## CuO₄I (space group I-42m), on the lattice of AgO4I
PBE+D3(BJ) results
remark: doubtful
DOS near EF (about ±0.2 eV): 0.224 states/eV per atom

## MoTa₃ (space group P4/mmm), -0.75% biaxial strain in the (001) plane
PET-OMAD-S (machine-learned potential) results
mean atomic volume: 17 A^3/atom

## Co₂LaB₂ (space group I4/mmm), -0.8% biaxial strain in the (001) plane
r2SCAN results
lattice parameter a: 3.554 Å
cell parameter along the c axis: 10.33 Å
density: 7.088 g/cc
mean nearest-neighbor separation: 2.185 Å
minimum first-shell coordination distance d_min of La: 3.055 Å
largest La–ligand distance in the first coordination shell: 3.554 Å
measured: unstrained Co2LaB2 (I4/mmm): a = 3.61, c = 10.2 Å (polycrystal, powder X-ray diffraction)

## NiCu2Al (space group Cmmm), +1.5% biaxial strain in the (010) plane
PET-OMat-S (machine-learned potential) results
strain energy: 0.472 meV atom⁻¹
average in-plane stress (σxx + σyy)/2 (tensile > 0): 0.328 GPa

## ScB₇N₈ (space group Cm)
PET-OMAD-S+D3(BJ) (machine-learned potential) results
mean atomic volume: 9 A^3/atom

## Na₂K₂OI₂ (space group I4/mmm)
SevenNet-l3i5 (machine-learned potential) results
lowest zone-center optical phonon frequency (negative if imaginary): 11.92 cm^-1

## Ga₂Co₆Mn₃Ge (space group P-3m1)
MACE-MPA-0 (machine-learned potential) results
Voigt–Reuss–Hill shear modulus: 91.16 GPa
E_VRH: 233.5 GPa
C11: 338.8 GPa
C12: 115.3 GPa
C13: 79.59 GPa
C33: 369.6 GPa

## ordered In₀.₅Ga₀.₅S (space group P-6m2)
PBE+D3(BJ) results
C13: 12.26 GPa
C33: 36.24 GPa
C44: 10.14 GPa
Hill-averaged Poisson ratio: 0.256

## hexagonal-diamond germanium (space group P6₃/mmc)
GFN1-xTB (tight binding) results
lowest zone-center optical phonon frequency (negative if imaginary): 48.33 cm^-1

## NaCsClI (space group R3m)
PBE results
remark: doubtful
hole effective mass (harmonic mean over directions): 1.305 m_e

## rhombohedral antimony (space group R-3m), +0.75% biaxial strain in the (0001) plane
PBEsol results
mean atomic volume: 30 A^3/atom
measured: unstrained Sb (R-3m): volume 30.14 Å³/atom (diffraction)

## rock-salt tin monoselenide
PBE results
mean atomic volume: 28 A^3/atom
measured: volume 27.27 Å³/atom (diffraction)

## SnZrSr₂S₆ (space group P-3m1)
MACE-MPA-0 (machine-learned potential) results
ΔHf: -1.3 eV per atom

## Ni₂Fe₂N (space group Cmmm)
PBEsol results
DOS near EF (about ±0.2 eV): 1.036 states/eV per atom
degree of spin polarisation around EF: -43.41 %
largest local spin magnetic moment μ_spin: 2.140 μB

## STO (space group P4mm)
PBE+SOC results
calculated VBM–CBM gap: 1.9 eV
measured: SrTiO3 (Pm-3m): band gap 3.2 eV (bulk)

## Al₂PCl (space group Pmn2₁)
PBE results
remark: without LO-TO splitting
highest-frequency Γ mode without LO–TO splitting: 564 cm^-1

## ordered Hf₀.₃₇₅Ti₀.₆₂₅N (space group P2/m), +3% biaxial strain in the (001) plane
PET-OMat-S (machine-learned potential) results
strain energy: 26.45 meV atom⁻¹
average in-plane stress (σxx + σyy)/2 (tensile > 0): 13.28 GPa

## Cd₂HgS₂Se (space group P3m1)
MACE-MPA-0 (machine-learned potential) results
bulk modulus B0: 46 GPa

## yttrium niobate (space group Cmmm)
LDA results
CBM effective mass: 0.87 m_e

## rubidium cadmium bromide (space group P6₃mc)
PBEsol results
remark: doubtful
hole effective mass (harmonic mean over directions): 0.855 m_e

## spinel Y2CdS4 (space group Fd-3m), +1% biaxial strain in the (001) plane
LDA results
hole effective mass (harmonic mean over directions): 0.505 m_e
strain energy: 0.880 meV atom⁻¹
average in-plane stress (σxx + σyy)/2 (tensile > 0): 0.612 GPa

## V₃WSi₂Ge₂ (space group Pm)
r2SCAN results
minimum first-shell coordination distance d_min of Si: 2.502 Å
largest Si–ligand distance in the first coordination shell: 3.064 Å

## EuLiSb (space group Pnma)
PBE+U results
calculated band gap on the k-point mesh, which may exceed the true gap (0 if below 0.1 eV): 0.26 eV

## niobium tetratelluride (space group P4/mcc)
PET-OMAD-S (machine-learned potential) results
mean atomic volume: 29 A^3/atom
measured: volume 28.88 Å³/atom (diffraction)

## PbGeAs₂ (space group R3m)
PET-OMAD-S+D3(BJ) (machine-learned potential) results
remark: without LO-TO splitting
highest-frequency Γ mode without LO–TO splitting: 281 cm^-1

## WMo4 (space group Fmmm), +3.6% shear strain between [001] and [010]
rev-vdW-DF2 results
DOS near EF (about ±0.2 eV): 0.606 states/eV per atom

## NiCo₈W₂Ta (space group Pmm2)
PBEsol results
remark: doubtful: it includes the strain energy of another functional's geometry
ΔHf: -0.1 eV per atom

## ordered Al₀.₂₅Ga₀.₇₅N (space group Cc)
PBEsol results
mean atomic volume: 11 A^3/atom

## Sn₂InAg₉ (space group P-6m2), +2.4% biaxial strain in the (11-20) plane, other dimensions held
PBE results
mean nearest-neighbor separation: 2.981 Å
minimum first-shell coordination distance d_min of Ag: 2.943 Å
largest Ag–ligand distance in the first coordination shell: 3.205 Å

## Ta2CS (space group Amm2), +2.4% biaxial strain in the (001) plane, other dimensions held
MACE-MPA-0 (machine-learned potential) results
strain energy: 18.96 meV atom⁻¹
average in-plane stress (σxx + σyy)/2 (tensile > 0): 8.248 GPa

## Pd5InAs (space group P4/mmm)
PBE results
lattice parameter a: 4.051 Å
cell parameter along the c axis: 7.083 Å
density: 10.31 g/cc
mean nearest-neighbor separation: 2.618 Å
minimum first-shell coordination distance d_min of As: 2.519 Å
largest As–ligand distance in the first coordination shell: 2.519 Å
measured: a = 3.987, c = 6.985 Å (powder XRD)

## NbTiC₂ (space group Imma)
MS2 results
remark: doubtful: it includes the strain energy of another functional's geometry
ΔE vs. R-3m order: 3.290 meV atom⁻¹